## CuAu-ordered GaInSb$_{2}$
vdW-DF2 results
frequency of the lowest Γ-point optical mode (negative values denote imaginary frequencies): 38.69 cm-1

## epsilon-SnAg$_{3}$, -1.5% biaxial strain in the (001) plane
GGA-PBE results
volume per atom: 19.3 Å³ per atom
experiment: unstrained SnAg3 (Pmmn): volume = 18.49 Å³/atom (diffraction)